Computed values

Compound & Symmetry & Theory & Volume [Å³ per atom] & lab value \\
\hline
barium disulfide & Immm & DFT-PBEsol & 29.2 & BaS2 (C2/c): volume = 29.04 Å³/atom (diffraction) \\